{"compound": "O5Sr3Zn2", "space_group": "Immm", "method": "MACE-MPA-0 (machine-learned potential)", "bulk modulus K [GPa]": 97}
{"compound": "Sr2Ge", "space_group": "Fm-3m", "method": "DFT (PBEsol)", "heat of formation [eV atom⁻¹]": -0.52}
{"compound": "Ge2P2Te5", "space_group": "P-3m1", "method": "HSE06 hybrid DFT", "calculated direct gap Eg,dir [eV]": 0.444}
{"compound": "ScCu4In", "space_group": "F-43m", "method": "DFT (PBEsol)", "electronic DOS in a window of about ±0.2 eV centered on the Fermi energy [states/eV per atom]": 0.111}
{"compound": "CsCl-type MnPd", "system": "under biaxial strain of -1% in the (110) plane", "method": "mBEEF", "remark": "not the ground state", "net spin moment [μ_B/atom]": 2.32}
{"compound": "Cu2V", "space_group": "Immm", "system": "lattice parameters set to VNi2 values", "method": "r2SCAN meta-GGA", "electronic DOS in a window of about ±0.2 eV centered on the Fermi energy [states/eV per atom]": 0.710, "⟨vF⟩ [10⁵ m/s]": 2.894}
{"compound": "magnesium metasilicate", "space_group": "C2/m", "method": "r2SCAN meta-GGA", "cell volume per atom [Å3/atom]": 9.9, "observed": "MgSiO3 (Pbca): volume = 10.41 Å³/atom (diffraction)"}
{"compound": "Mg3Zn2O5", "space_group": "R-3m", "system": "at 6 GPa", "method": "DFT (PBEsol)", "cell volume per atom [Å3/atom]": 9.2}
{"compound": "MgRhZr2", "space_group": "P4mm", "system": "at 6 gigapascals", "method": "HISS", "lowest optical-branch frequency at the BZ center (negative for an imaginary mode) [cm-1]": 139.6}
{"compound": "S6Sn3Te2Ti", "space_group": "P3m1", "method": "DFT-LDA", "cell volume per atom [Å3/atom]": 22.5}
{"compound": "Cu4ScZn", "space_group": "F-43m", "method": "PBEsol+SOC", "electronic DOS in a window of about ±0.2 eV centered on the Fermi energy [states/eV per atom]": 0.503}
{"compound": "CoNiPt2", "space_group": "C2/m", "method": "r2SCAN meta-GGA", "remark": "without LO-TO splitting", "highest Γ-point phonon frequency [cm-1]": 244}